Simulation summary

formula; symmetry; case; method; average volume per atom [Å³/atom]; observed
Al3Ga2Sb5; Imm2; -1.5% (100) biaxial strain; DFT-r2SCAN; 28.7; -
GeSi3; C2/m; ε_[100] = +0.75%, uniaxial; MACE-MPA-0 (machine-learned potential); 21.2; -
Si2CGe; P3m1; +1.6% uniaxial strain along [11-20]; DFT-PBEsol; 15.1; -
Au5Rb; P6/mmm; -; r2SCAN+D3(BJ); 21.6; volume 21.29 Å³/atom (diffraction)
antifluorite Be2Si; -; -0.5% (001) biaxial strain; SevenNet-l3i5 (machine-learned potential); 12.3; -
K2Li4Mn2O5; P2_1/c; -; PBE+U; 14.6; -
Ir5Re3; Pmm2; -; MACE-MPA-0 (machine-learned potential); 14.6; -
Cs2PtI6; Fm-3m; -; WC; 37.9; volume 38.59 Å³/atom (diffraction)
MnFeCo2Ni4; Pmm2; -2% uniaxial strain along [100]; MEAM (force field); 11.2; -
zincblende boron nitride; -; ε_[111] = +3%, uniaxial; DFT (LDA); 5.9; unstrained BN (F-43m): volume 5.91 Å³/atom (diffraction)
N3Sc2Y; C2/m; +0.5% (100) biaxial strain; DFT-PBE; 12.7; -
Ca2FeO6Sb; P4/mmm; -; DFT-PBE; 12.3; -
AlAu2Cu; P-6m2; 4 GPa; DFT-r2SCAN; 15.2; -
HfO6SnSr2; I4/m; -; DFT-PBEsol; 13.4; -
HfO8Ti2V; Cmm2; -0.5% (100) biaxial strain; PET-OMat-S (machine-learned potential); 11.0; -
gallium arsenide; P6_3/mmc; -; PET-OMat-S (machine-learned potential); 19.7; GaAs (F-43m): volume 22.59 Å³/atom (diffraction)